First-principles data

Calculations on the (11-20) surface of Hg2Zn3S5 (space group R3m) (5.9 Å film) with HSEsol yield a valence band maximum below the vacuum level of 6.58 eV. With RPBE, we obtain for the (110) surface of TiSnS4 (space group Imma) (7.5 Å film) a valence band maximum below the vacuum level of 5.99 eV. Calculations on the (110) surface of half-Heusler CePdBi (4.9 Å film) with GGA-PBE yield a valence band maximum below the vacuum level of 3.19 eV. With r2SCAN meta-GGA, we obtain for a two-dimensional structure of WSTe (space group P-3m1) (3 layers) (remark: doubtful) a valence band maximum below the vacuum level of 5.15 eV. Calculations on a two-dimensional structure of ordered In0.75Ga0.25Se (space group P2_1/m) (2 layers) with PBEsol+D3 yield a valence band maximum below the vacuum level of 5.60 eV. With GGA-PBE, we obtain for the (010) surface of InGa2P3 (space group Imm2) (17.7 Å film) a valence band maximum below the vacuum level of 5.21 eV. With GGA-PBEsol, we obtain for the (110) surface of anatase-type SnO2 (space group I4_1/amd) (7.1 Å film) a valence band maximum below the vacuum level of 6.78 eV. When SnO2 (P42/mnm) is measured, the ionisation energy is 7.9 eV. With optB88-vdW, we obtain for a two-dimensional structure of gamma-GaSe (space group R3m) (3 layers) a valence band maximum below the vacuum level of 5.66 eV. In experiments on GaSe (P-6m2), the ionisation energy is 5.4 eV (ultraviolet photoemission in ultrahigh vacuum). With r2SCAN meta-GGA, we obtain for the (010) surface of ordered In0.2Ga0.8P (space group Cm) (5.8 Å film) a valence band maximum below the vacuum level of 5.59 eV. With GGA-PBEsol, we obtain for the (010) surface of NbVO5 (space group Cm) (9.3 Å film) a valence band maximum below the vacuum level of 6.71 eV. With PBE+D3, we obtain for the (11-20) surface of MgZnTe2 (space group P3m1) (6.6 Å film) a valence band maximum below the vacuum level of 5.48 eV. With DFT-LDA, we obtain for a two-dimensional structure of ZrSn2S6 (space group C2/m) (1 layer) a valence band maximum below the vacuum level of 6.75 eV. With GGA-PBE, we obtain for the (010) surface of ordered Sn0.5Ge0.5Se0.5Te0.5 (space group Cm) (8.4 Å film) a valence band maximum below the vacuum level of 4.47 eV. With DFT-LDA, we obtain for the (010) surface of MgSn2O3 (space group P2_1/m) (4.0 Å film) a valence band maximum below the vacuum level of 5.10 eV. Calculations on a sheet of InGaSSe (space group R3m) (1 layer) with HSE06@PBE yield a valence band maximum below the vacuum level of 6.32 eV. With GGA-PBE, we obtain for the (110) surface of chalcopyrite CdSnAs2 (8.6 Å film) a valence band maximum below the vacuum level of 4.91 eV. Calculations on the (110) surface of zinc-blende InP (space group F-43m) (12.6 Å film) with GGA-PBE yield a valence band maximum below the vacuum level of 5.19 eV. Experiment gives it an ionisation energy of 5.69 eV ((110) face, photothreshold). Calculations on a two-dimensional structure of MnBi2Se2Te2 (space group R-3m) (1 layer) with DFT-LDA yield a valence band maximum below the vacuum level of 5.12 eV. Calculations on the (100) surface of ordered Zr0.5Ti0.5O2 (space group C2/m) (15.2 Å film) with PBE+U yield a valence band maximum below the vacuum level of 5.57 eV. Calculations on a two-dimensional structure of Hf4PtS8Te2 with r²SCAN+rVV10 yield a valence band maximum below the vacuum level of 5.10 eV. Calculations on the (100) surface of Ta2O5 (space group Pmmn) (3.8 Å film) with GGA-PBEsol yield a valence band maximum below the vacuum level of 6.77 eV. With optB86b-vdW, we obtain for a two-dimensional structure of ordered Sn0.75Ge0.25Se2 (space group P-3m1) (2 layers) a valence band maximum below the vacuum level of 5.98 eV. Calculations on the (11-20) surface of AlHfN2F (space group P-6m2) (11.6 Å film) with revPBE yield a valence band maximum below the vacuum level of 3.91 eV. Calculations on the (010) surface of TeO2 (space group P212121) (4.9 Å film) with HSE06@PBE yield a valence band maximum below the vacuum level of 6.72 eV. Calculations on the (110) surface of Cs2HgO2 (space group I4/mmm) (9.6 Å film) with DFT-LDA yield a valence band maximum below the vacuum level of 3.88 eV. With optB88-vdW, we obtain for the (11-20) surface of Li2FCl (space group P3m1) (14.2 Å film) a valence band maximum below the vacuum level of 7.51 eV. Calculations on the (001) surface of CaWO4 (space group I41/a) (5.8 Å film) with HSE06@PBE yield a valence band maximum below the vacuum level of 8.76 eV. With GGA-PBEsol, we obtain for the (110) surface of SnSeS (space group Imma) (13.3 Å film) a valence band maximum below the vacuum level of 5.82 eV. With HSE06 hybrid DFT, we obtain for the (010) surface of ordered In0.2Ga0.4Al0.4As (space group Cm) (6.2 Å film) a valence band maximum below the vacuum level of 5.58 eV. With HSE06@PBE, we obtain for the (101) surface of Bi2O2Se (space group I4/mmm) (11.1 Å film) a valence band maximum below the vacuum level of 5.11 eV. Experimentally, Bi2O2Se (I4/mmm) has an ionisation energy of 5.1 eV (n-type, valence band level). With GGA-PBE, we obtain for the (100) surface of ordered Ga0.2Al0.8As (space group I-4) (4.5 Å film) a valence band maximum below the vacuum level of 4.64 eV. With DFT-LDA, we obtain for the (10-10) surface of wurtzite AlAs (space group P6_3mc) (6.9 Å film) a valence band maximum below the vacuum level of 5.58 eV. Experiment gives AlAs (F-43m) an ionisation energy of 6 eV.